[r2SCAN+rVV10] bromellite (BeO): elastic constant C33 = 506 GPa, elastic constant C44 = 149 GPa, elastic constant C66 = 169 GPa [experimental value: C33 494 GPa (bromellite), C44 153 GPa (bromellite, 298 K), C66 152 GPa (single crystal)]
[optB86b-vdW] 3C-Ag: elastic constant C33 = 129 GPa, elastic constant C44 = 48.1 GPa, elastic constant C66 = 48.1 GPa [experimental value: C44 46.1 GPa (fcc, 298 K)]
[revPBE+D3] rock-salt EuS (space group Fm-3m): elastic constant C33 = 162 GPa, elastic constant C44 = 27.4 GPa, elastic constant C66 = 27.4 GPa [experimental value: C44 27.3 GPa (cubic, 77 K)]
[PBE] ZnWO4 (space group P2/c): elastic constant C33 = 266 GPa, elastic constant C44 = 53.7 GPa, elastic constant C66 = 12.3 GPa
[PBE0] Mo2BC (space group Cmcm): elastic constant C33 = 649 GPa, elastic constant C44 = 192 GPa, elastic constant C66 = 207 GPa
[r²SCAN] rocksalt YbSe (space group Fm-3m): elastic constant C33 = 147 GPa, elastic constant C44 = 32.4 GPa, elastic constant C66 = 32.4 GPa
[PBE+D3] phenacite (Be2SiO4): elastic constant C33 = 382 GPa, elastic constant C44 = 85.5 GPa, elastic constant C66 = 89.8 GPa [experimental value: C33 391 GPa, C44 91.4 GPa (phenacite, single crystal, 298 K)]
[vdW-DF2] ZrW2O8 (space group P2_13): elastic constant C33 = 133 GPa, elastic constant C44 = 25.6 GPa, elastic constant C66 = 25.6 GPa [experimental value: C44 26.2 GPa (alpha, cubic, single crystal, 300 K, pulse-echo ultrasound)]
[rev-vdW-DF2] orthorhombic ZnSb (space group Pbca): elastic constant C33 = 88.3 GPa, elastic constant C44 = 19.1 GPa, elastic constant C66 = 30.9 GPa
[HSE06+D3] O'3-NaNiO2: elastic constant C33 = 238 GPa, elastic constant C44 = 80.9 GPa, elastic constant C66 = 101 GPa
[PBEsol] LiN3 (space group C2/m): elastic constant C33 = 143 GPa, elastic constant C44 = 3.7 GPa, elastic constant C66 = 20.1 GPa
[HSE06] magnesite (MgCO3) (space group R-3c): elastic constant C33 = 154 GPa, elastic constant C44 = 55.0 GPa, elastic constant C66 = 91.7 GPa [experimental value: C33 156 GPa (magnesite, 298 K), C44 54.8 GPa (magnesite), C66 93 GPa (Brillouin scattering)]